Calculated properties

* ThGeSe in I4/mmm: MACE-MPA-0 (machine-learned potential) highest zone-centre vibration of the computed cell 169.4 cm⁻¹
* MgAg₂Cu in I4/mmm, -2.4% (110) biaxial strain: DFT (r2SCAN) lattice constant a 4.063 Å, lattice constant c 7.571 Å, density 8.077 g/cm³, mean distance to the nearest neighbour 2.777 Å, shortest distance from Mg to its first shell of neighbours 2.777 Å, longest distance from Mg to its first shell of neighbours 2.943 Å
* ZrRuRhGa in F4̄3m: SevenNet-l3i5 (machine-learned potential) shear modulus (Hill average) 35.22 GPa, Young's modulus (Hill average) 99.83 GPa, elastic constant C11 228.2 GPa, elastic constant C12 187.2 GPa, elastic constant C44 50.55 GPa, Poisson's ratio (Hill average) 0.417
* V4ZrS5Se5 in P3m1: rVV10 density of states within about 0.4 eV of the Fermi level 0.680 states/eV per atom, spin polarisation near the Fermi level 57.55 %, largest spin moment on one atom 1.119 μB
* zinc-blende BP in F-43m, -2% biaxial strain in the (110) plane: DFT (r2SCAN) calculated smallest direct gap 3.433 eV [observed: BP (F-43m): smallest direct gap = 4.25 eV (film, photo- and electroreflectance)]
* chalcopyrite magnesium silicon arsenide, +1.6% (100) biaxial strain: DFT-PBEsol volume 23.7 Å³ per atom
* Sn₆O in P3̄1m: GFN1-xTB (tight binding) shear modulus (Hill average) 26.30 GPa, Young's modulus (Hill average) 75.34 GPa, elastic constant C11 261.8 GPa, elastic constant C12 153.9 GPa, elastic constant C13 144.6 GPa, elastic constant C33 259.6 GPa
* HfNb₃Ta₄Ge₄ in Amm2: hybrid DFT (HSE06) density of states within about 0.4 eV of the Fermi level 0.368 states/eV per atom
* MgHg2ZnS4 in R3m: DFT (r2SCAN) hole mass (harmonic mean over directions) 0.314 m_e
* Cd₃PBrI₂ in Pm: hybrid DFT (HSE06) calculated smallest direct gap 2.142 eV
* 2H-SiC in P63mc, +0.5% uniaxial strain along [11-20]: DFT (r2SCAN) mean transverse strain -0.064 %
* Ca2Mg2AsSe2Cl in Imm2: DFT-PBEsol (remark: doubtful: two programs disagree under PBEsol) static permittivity 28.4
* CaCdGe in P4/nmm, constrained to the CaMgGe lattice: HSEsol density of states within about 0.2 eV of the Fermi level 0.143 states/eV per atom
* BaGeAs₂O₈ in C2/m, +1% (001) biaxial strain: hybrid DFT (HSE06) calculated band gap 5.00 eV
* HfRu₄Zn₂Ge in P4/mmm: PET-OMat-S (machine-learned potential) elastic constant C44 99.80 GPa, Poisson's ratio (Hill average) 0.306, longitudinal speed of sound in a polycrystal 5.227 km/s, transverse speed of sound in a polycrystal 2.762 km/s, elastic Debye temperature 376.3 K
* CdSc₂In in C2/m: GAM calculated band gap 0.00 eV
* barium germanate (BaGeO₃) in R3̄, +0.5% (112̄0) biaxial strain: DFT-PBEsol volume 14.1 Å³ per atom
* Pd3Pt in I4/mmm: DFT (LDA) volume 14.3 Å³ per atom
* RhGaS in Pmn2₁: hybrid DFT (HSE06) calculated band gap 0.82 eV
* SrCa₂P₂ in P3̄m1: PET-OMat-S+D3(BJ) (machine-learned potential) highest zone-centre vibration of the computed cell 270.5 cm⁻¹
* Rb2Se in Fdd2: RS-DDH calculated smallest direct gap 3.713 eV
* ferroelectric LN in R3c: PBEsol+DMFT largest lasting moment of a d shell in the paramagnet 0.000 μB, largest instantaneous moment of a d shell 1.359 μB
* SrPd2Sn in C2/m: DFT (r2SCAN) volume 24.0 Å³ per atom
* NaCaLuH₆ in P6̄: PET-OMat-S (machine-learned potential) elastic constant C44 40.11 GPa, Poisson's ratio (Hill average) 0.198, longitudinal speed of sound in a polycrystal 4.994 km/s, transverse speed of sound in a polycrystal 3.065 km/s, elastic Debye temperature 454.3 K